With DFT (PBEsol), we obtain for trigonal NaLaTe₂ in P3̄m1 a min. optical phonon freq. at Γ (imag. as negative) of 83.92 cm^-1, a mean phonon thermal conductivity κph at a temperature of 300 K of 1.595 W/m·K, a 300 K lattice thermal conductivity (LTC) transverse to the c axis of 1.949 W/m·K, a c-axis κ_lat at 300 K of 0.889 W/m·K and an average lattice thermal conductivity of the isotopically pure crystal at 300 K of 1.605 W/m·K.
With DFT (r2SCAN), we obtain for RaBaSe2 in R-3m a min. optical phonon freq. at Γ (imag. as negative) of 62.22 cm^-1, an ε∞ (isotropic average) of 4.683, a directionally averaged long-wavelength refractive index of 2.164 and a birefringence n∥ − n⊥ relative to the optic axis of 0.001.
Calculations on triclinic Cu₂Hg₂Sc₂TeS₅ in P1 with DFT (PBEsol) yield a min. optical phonon freq. at Γ (imag. as negative) of 27.63 cm^-1.
With hybrid DFT (HSE06), we obtain for tetragonal Sr₂NbO₄ in I4/mmm a min. optical phonon freq. at Γ (imag. as negative) of 90.04 cm^-1.
With DFT (LDA), we obtain for AuAlSe2 in P42/m a min. optical phonon freq. at Γ (imag. as negative) of 38.37 cm^-1.
With DFT (r2SCAN), we obtain for tetragonal lead titanium oxide in P4mm ([100] axis strained uniaxially by -1%) a min. optical phonon freq. at Γ (imag. as negative) of 99.41 cm^-1.
Calculations on Ruddlesden–Popper Sr₄Ti₃O₁₀ (biaxial ε∥ = -0.8%, (110) plane) with DFT (PBEsol) yield a min. optical phonon freq. at Γ (imag. as negative) of 43.96 cm^-1, an ε∞ (isotropic average) of 5.655 and a directionally averaged long-wavelength refractive index of 2.378. Experimentally, unstrained Sr4Ti3O10 (I4/mmm) has an electronic permittivity of 4.7 (powder, infrared reflectivity fit).
With PET-OMat-S (machine-learned potential), we obtain for triclinic Pb₂HfZrO₆ in P1 (at 1.5 GPa) a min. optical phonon freq. at Γ (imag. as negative) of 31.62 cm^-1.
Calculations on tetragonal Sr₃ZnN₂O in P4/mmm with DFT (LDA) yield a min. optical phonon freq. at Γ (imag. as negative) of 88.32 cm^-1.
Calculations on Cd4S2SeTe in I-42m with DFT (r2SCAN) yield a min. optical phonon freq. at Γ (imag. as negative) of 45.39 cm^-1, a mean phonon thermal conductivity κph at a temperature of 300 K of 5.330 W/m·K, a 300 K lattice thermal conductivity (LTC) transverse to the c axis of 5.577 W/m·K, a c-axis κ_lat at 300 K of 4.834 W/m·K and an average lattice thermal conductivity of the isotopically pure crystal at 300 K of 5.420 W/m·K.
With DFT (PBEsol), we obtain for cubic MgAgNiAl in F4̄3m a min. optical phonon freq. at Γ (imag. as negative) of 116.5 cm^-1, an electron-phonon coupling parameter of 0.286 and an electronic mean free path ℓ at 300 K of 15.88 nm.
With DFT (PBEsol), we obtain for tetragonal NaBaAs in P4/nmm a min. optical phonon freq. at Γ (imag. as negative) of 62.73 cm^-1, a mean phonon thermal conductivity κph at a temperature of 300 K of 1.910 W/m·K, a 300 K lattice thermal conductivity (LTC) transverse to the c axis of 2.119 W/m·K and an average lattice thermal conductivity of the isotopically pure crystal at 300 K of 1.913 W/m·K.
Calculations on trigonal CsKNaAs in P3̄m1 with hybrid DFT (HSE06) yield a min. optical phonon freq. at Γ (imag. as negative) of 34.10 cm^-1.
Calculations on orthorhombic Ta₅Pd in Cmmm with HSE03 yield a min. optical phonon freq. at Γ (imag. as negative) of 91.48 cm^-1.
Calculations on cubic Zr₃SnO₈ in P4̄3m with DFT (PBEsol) yield a min. optical phonon freq. at Γ (imag. as negative) of 118.7 cm^-1.
Calculations on Pt2B in Pnnm with DFT (r2SCAN) yield a min. optical phonon freq. at Γ (imag. as negative) of 67.97 cm^-1.
With hybrid DFT (HSE06), we obtain for trigonal AlB₃P₂As₂ in P3m1 a min. optical phonon freq. at Γ (imag. as negative) of 72.28 cm^-1.
With DFT (PBEsol), we obtain for trigonal TlCdAsCl₆ in P312 (using the TlCdSbCl₆ cell parameters) a min. optical phonon freq. at Γ (imag. as negative) of 20.37 cm^-1, an ε∞ (isotropic average) of 3.835, a directionally averaged long-wavelength refractive index of 1.958 and a birefringence n∥ − n⊥ relative to the optic axis of -0.115.
With HISS+SOC, we obtain for CaIrRuSn2 in I-4m2 a min. optical phonon freq. at Γ (imag. as negative) of 85.71 cm^-1.
Calculations on monoclinic Ta₄CO in C2/m (using the Ta₄CN cell parameters) with SevenNet-0 (machine-learned potential) yield a min. optical phonon freq. at Γ (imag. as negative) of 84.96 cm^-1.
Calculations on monoclinic Hg₃As₂I₂ in C2/m (at 1 GPa) with MACE-MPA-0+D3(BJ) (machine-learned potential) yield a min. optical phonon freq. at Γ (imag. as negative) of 30.04 cm^-1.
Calculations on monoclinic Cd₃PBr₂Cl in Pm with PET-OMAD-S (machine-learned potential) yield a min. optical phonon freq. at Γ (imag. as negative) of 20.03 cm^-1.
Calculations on tetragonal CuGa₃P₂Se₂ in P4̄m2 with DFT (LDA) yield a min. optical phonon freq. at Γ (imag. as negative) of 58.26 cm^-1.
With DFT (PBEsol), we obtain for W in Pm-3n (-2.4% biaxial strain in the (110) plane) a min. optical phonon freq. at Γ (imag. as negative) of 101.7 cm^-1.